formula, space group, system, experiment, functional, remark, result
intermetallic TiMoZn4, F-43m, -, -, r²SCAN, -, phonon-limited resistivity at 300 K 45.2 μΩ cm
K2PbF6, P-3m1, -, -, DFT-LDA, -, formation energy -2.60 eV per atom
Au3TaSeTe3, R3m, -, -, DFT-LDA, -, hole mass (harmonic mean over directions) 0.257 m_e
ordered SnS0.25Se0.25Te0.5, Pm, -, -, HLE17, -, hole mass (harmonic mean over directions) 0.299 m_e
Mn2SnS4, Cmmm, -, -, OFR2, -, largest spin moment on one atom 4.286 μB
silicon phosphide, P63/mmc, -, SiP (Cmc21): formation enthalpy -15 kcal/mol, DFT-LDA, doubtful: it includes the strain energy of another functional's geometry, formation energy -0.01 eV per atom
wurtzite CdS, P63mc, +1% uniaxial strain along [0001], "unstrained CdS (hexagonal, P63mc): static permittivity 8.9 (single crystal)", AM05, doubtful, static dielectric constant 9.7
ordered ZnSi0.75Ge0.25N2, P1, -, -, GGA-PBEsol, -, static dielectric constant 9.9
Cu3Te2 (copper telluride), P4mm, -, -, HSEsol+SOC, -, density of states within about 0.2 eV of the Fermi level 0.250 states/eV per atom
B2NSb, I-42d, -, -, GGA-PBEsol, without LO-TO splitting, highest zone-center phonon 805 cm⁻¹
C2N2VZr3, P-6m2, -, -, r²SCAN, -, formation energy -1.25 eV per atom
intermetallic MnCr7, I4/mmm, -, -, PBEsol+SOC, "doubtful: the run may have ended in a false, metastable or unconverged electronic or spin state", density of states within about 0.2 eV of the Fermi level 1.214 states/eV per atom; largest spin moment on one atom 0.016 μB
intermetallic BaNi3, R-3m, -, -, HSE, "doubtful: the cells may be in different spin or electronic states, so their differences needn't come from the stated change", volume 19.1 Å³ per atom
AgGaMgSSe2, P1, -, -, r2SCAN+D3(BJ), -, hole mass (harmonic mean over directions) 0.975 m_e; energy of mixing from MgAgGaSe3 and MgAgGaS3 in the Cm structure -4.738 meV/atom
AlCa2Si, Cmcm, -, -, PET-OMAD-S (machine-learned potential), -, volume 22.7 Å³ per atom
intermetallic LaYCu2Ga2, P-3m1, -, -, GGA-PBEsol, -, volume 20.0 Å³ per atom
bismuth chromite, R-3c, -, "BiCrO3 (monoclinic distorted perovskite, C2/c): ordered moment 2.55 μB (powder, for Cr, neutron diffraction)", rVV10+U, not the ground state, hole mass (harmonic mean over directions) 2.470 m_e; largest spin moment on one atom 2.718 μB
ordered GaAs0.75Sb0.25, P-4m2, -, "GaAs0.75Sb0.25 (alloy, F-43m): band gap 1.08 eV (film, 300 K, photoemission)", HSE, -, calculated smallest direct gap 0.995 eV
RbK2InCl4 (rubidium potassium indium chloride), P2/m, (001) plane strained biaxially by +0.75%, -, r²SCAN, -, calculated band gap 3.78 eV
intermetallic TiCuAl4, P4/mmm, -, -, HSE, -, density of states within about 0.2 eV of the Fermi level 0.402 states/eV per atom
CuOSeY, P4/nmm, -, -, DFT-LDA, -, volume 15.3 Å³ per atom
Mg2CdO3 (magnesium cadmium oxide), P-3m1, at a pressure of 6 GPa, -, HSE12, -, calculated smallest direct gap 4.538 eV
Mn2CoAl, F-43m, -, "saturation moment per atom 0.5 μB (polycrystal, 5 K, SQUID magnetometry)", optB86b-vdW, "doubtful: the run may have ended in a false, metastable or unconverged electronic or spin state", magnetic moment 1.75 μB per atom
intermetallic Mn2FeAl3, P4/mmm, sheared by +6.75% between the [001] and [110] axes, -, v2-sregTM, -, magnetic moment 0.71 μB per atom
TaTi3C4, Pm-3m, -, -, r²SCAN, -, calculated band gap 0.00 eV
In5Ge (indium germanide), P2/m, -, -, DFT-LDA, -, volume 24.1 Å³ per atom
intermetallic BaSn2, Imma, -, -, HSE, without LO-TO splitting, highest zone-center phonon 135 cm⁻¹
As2Mg3PRbZn, Pmm2, keeping the CsMg3ZnPAs2 lattice, -, GGA-PBEsol, doubtful, mean electronic relative permittivity 8.193; long-wavelength refractive index (mean over directions) 2.862
AsCaGeRu2, I4mm, (100) plane strained biaxially by +1%, -, GGA-PBEsol, -, volume 17.9 Å³ per atom
CaAgPtGe2 (calcium silver platinum germanide), I-4m2, -, -, HSE, -, density of states within about 0.2 eV of the Fermi level 0.356 states/eV per atom
ZrIrCoAl, F-43m, "+2.4% biaxial strain in the (001) plane, other dimensions held", -, vdW-DF-cx, -, "density of states within about 0.2 eV of the Fermi level 0.372 states/eV per atom; mean Fermi velocity 3.673 10⁵ m/s; spin polarisation near the Fermi level 68.34 %; largest spin moment on one atom 0.990 μB; energy relative to the unstrained cell 21.44 meV/atom; mean in-plane stress, positive in tension 9.234 GPa"
VRhSb, F-43m, at 2.5 GPa, -, LDA (VWN), -, density of states within about 0.2 eV of the Fermi level 0.953 states/eV per atom; mean Fermi velocity 1.668 10⁵ m/s; spin polarisation near the Fermi level 97.28 %; largest spin moment on one atom 1.041 μB